DFT results

Calculations on CuSr in P6_3/mmc with PET-OMAD-S (machine-learned potential) yield a cell volume per atom of 29.9 Å^3/atom. With MS2, we obtain for HfO2 in Pa-3 a cell volume per atom of 11.2 Å^3/atom. In the lab, HfO2 (P21/c) shows a volume of 11.53 Å³/atom (diffraction). With rVV10, we obtain for C34H44 in P-1 (external pressure of 1 GPa) (remark: doubtful: the cell isn't fully relaxed) a cell volume per atom of 7.7 Å^3/atom. When C34H44 (P-1) at ambient pressure is measured, the volume is 8.63 Å³/atom (223 K, diffraction). Calculations on monoclinic NbTe2 in C2/m (-1% biaxial strain in the (100) plane) with PET-OMat-S (machine-learned potential) yield a cell volume per atom of 26.9 Å^3/atom. As measured, unstrained NbTe2 (C2/m) has a volume of 26.20 Å³/atom (diffraction). With SevenNet-0 (machine-learned potential), we obtain for HfFeGa2 in Cmcm a cell volume per atom of 15.3 Å^3/atom. Experimentally, HfFeGa2 (Pnma) has a volume of 15.50 Å³/atom (diffraction). With PBEsol, we obtain for B2 GaRu in Pm-3m (+1.5% biaxial strain parallel to (001)) a cell volume per atom of 13.6 Å^3/atom. In experiments on unstrained GaRu (Pm-3m), the volume is 13.64 Å³/atom (diffraction). Calculations on Fe5Co in P2/m with SevenNet-0 (machine-learned potential) yield a cell volume per atom of 11.3 Å^3/atom. Calculations on tetragonal yttrium disilicide with PBEsol yield a cell volume per atom of 18.7 Å^3/atom. Measurements on YSi2 (P6/mmm) find a volume of 17.71 Å³/atom (diffraction). Calculations on AgMg3Y4 in P4/mmm (-1% biaxial strain parallel to (110)) with PET-OMat-S (machine-learned potential) yield a cell volume per atom of 26.1 Å^3/atom. With PBEsol, we obtain for CoGaV2 in Immm a cell volume per atom of 12.1 Å^3/atom. Calculations on Fe6GaTl in P4/mmm (-0.75% biaxial strain parallel to (001)) with r2SCAN yield a cell volume per atom of 13.1 Å^3/atom. With PBEsol, we obtain for AlNS2Zn2 in Cmc2_1 a cell volume per atom of 16.0 Å^3/atom. With HSE06, we obtain for AgCuIn8Ni2 in P422 a cell volume per atom of 20.0 Å^3/atom. With HSE06, we obtain for Tl2SeCl4Br2 in I4/mmm a cell volume per atom of 29.8 Å^3/atom. With EAM (force field), we obtain for CoNi14Pt in Amm2 a cell volume per atom of 11.1 Å^3/atom. Calculations on GaNaSe2 in Ibam with r2SCAN+D3(BJ) yield a cell volume per atom of 22.4 Å^3/atom. Calculations on FeGaMnW in P4_222 with MACE-MPA-0 (machine-learned potential) yield a cell volume per atom of 13.1 Å^3/atom. With r2SCAN+rVV10, we obtain for C3H20Cl2N2O5Pt in P-1 (external pressure of 1.5 GPa) a cell volume per atom of 8.2 Å^3/atom. In experiments on C3H20Cl2N2O5Pt (P-1) at ambient pressure, the volume is 9.32 Å³/atom (150 K, diffraction). Calculations on Al4AsGa2P5 in P3m1 (-3% biaxial strain parallel to (0001)) with HSE06 yield a cell volume per atom of 19.9 Å^3/atom. Calculations on S8TaW3 in Imm2 (external pressure of 3 GPa) with r2SCAN+D3(BJ) yield a cell volume per atom of 17.3 Å^3/atom. Calculations on AsIn6P4Sb in P3m1 (-3% biaxial strain parallel to (0001)) with PET-MAD-S 1.6 (machine-learned potential) yield a cell volume per atom of 26.4 Å^3/atom. With MACE-MPA-0 (machine-learned potential), we obtain for FePbGe in Ima2 a cell volume per atom of 18.6 Å^3/atom. With rVV10, we obtain for GeHgTe in P3m1 a cell volume per atom of 30.3 Å^3/atom. Calculations on Al2Ta in Fddd with EAM (force field) yield a cell volume per atom of 17.5 Å^3/atom. With r2SCAN, we obtain for Cs2LiNF6 in Fm-3m (at 3 GPa) a cell volume per atom of 14.2 Å^3/atom. With r2SCAN, we obtain for Ru4Si6Y in I-42m (uniaxial strain ∥ [110]: -1.5%) a cell volume per atom of 16.0 Å^3/atom. With EAM (force field), we obtain for Pd5Pt in P-62m a cell volume per atom of 14.8 Å^3/atom. Calculations on In3Ga2As5 in I-4m2 with r2SCAN yield a cell volume per atom of 26.1 Å^3/atom. With r2SCAN, we obtain for Ge4Ni3Sr2Zn in P-4m2 a cell volume per atom of 17.8 Å^3/atom. Calculations on C4SiTa2Ti in P3m1 with OFR2 yield a cell volume per atom of 12.9 Å^3/atom. With HSE06, we obtain for BaCs2Pb2Te4 in C2/m a cell volume per atom of 45.2 Å^3/atom. Calculations on Ba2Sc2O5 in P4/mmm with r2SCAN+rVV10 yield a cell volume per atom of 15.6 Å^3/atom.